First-principles data

Pt₂Al₃ [#164], same cell size and shape as Pt₂Cu₃
functional: PBEsol
near-Fermi-level density of states (DOS, window half-width ≈ 0.2 eV): 0.166 states/eV per atom

LiBaF3 [Pm-3m]
functional: HSE06
theoretical minimum vertical band gap: 8.714 eV
expt.: band gap = 9.8 eV

antifluorite lithia
functional: PBEsol
G_H: 72.55 GPa
modulus of elasticity (Hill average): 169.2 GPa
elastic stiffness coefficient c11: 209.8 GPa
elastic stiffness coefficient c12: 21.64 GPa
elastic stiffness coefficient c44: 60.92 GPa
expt.: Young's modulus = 140 GPa (ceramic), C11 = 202 GPa (300 K, inelastic neutron scattering), C12 = 25 GPa, C44 = 59 GPa (300 K, inelastic neutron scattering)

Au2Bi [Fd-3m]
functional: LDA
theoretical energy band gap: 0.00 eV
expt.: band gap = 0 eV (a metal, no gap)

rock-salt strontium telluride [#225], +3.6% equibiaxial strain in (111), other strain components zero
functional: LDA
E_strain: 20.86 meV/atom
average of the two in-plane principal stresses (tension taken as positive): 2.784 GPa

wurtzite zinc(II) oxide [#186], at 4 GPa
functional: PBEsol
Debye temperature (elastic): 369.6 K
expt.: ZnO (P63mc) at ambient pressure: Debye temperature = 416 K

α-titanium
functional: PET-OMAD-S (machine-learned potential)
remark: without LO-TO splitting
maximum zone-center phonon frequency (no LO-TO splitting): 228 1/cm

Ga₂AlPSb₂ [#119]
functional: PET-OMat-S (machine-learned potential)
remark: without LO-TO splitting
maximum zone-center phonon frequency (no LO-TO splitting): 339 1/cm

fcc lanthanum
functional: PBE
bulk modulus K: 25 GPa
expt.: bulk modulus = 23.1 GPa (fcc)

zinc-blende ZnSe [F-43m], +2.25% biaxial strain in the (001) plane
functional: mBJ
hole eff. mass (directional harmonic avg.): 0.396 m_e
expt.: unstrained ZnSe (zincblende, F-43m): hole mass = 0.6 m_e (300 K)

fluorite-type PtGa₂ [#225]
functional: revPBE
volume: 18.6 Å3/atom
expt.: volume = 17.21 Å³/atom (diffraction)

Mo₂CSi [#25]
functional: PBEsol
resistivity ρ at 300 K: 28.6 μΩ-cm

BN [F-43m], at 8 GPa
functional: r2SCAN+D3(BJ)
theoretical minimum vertical band gap: 9.712 eV
expt.: BN (hexagonal layered, P63/mmc): smallest direct gap = 6.36 eV (film, 300 K, photocurrent excitation spectroscopy)

Ni3Y2S2 [R-3m]
functional: r2SCAN
theoretical energy band gap: 0.00 eV

TaSiC₂ [#115]
functional: PET-OMAD-S (machine-learned potential)
ΔH_f: 0.14 eV atom⁻¹

lanthanum diiodide (LaI₂) [#225]
functional: LDA
ΔH_f: -1.58 eV atom⁻¹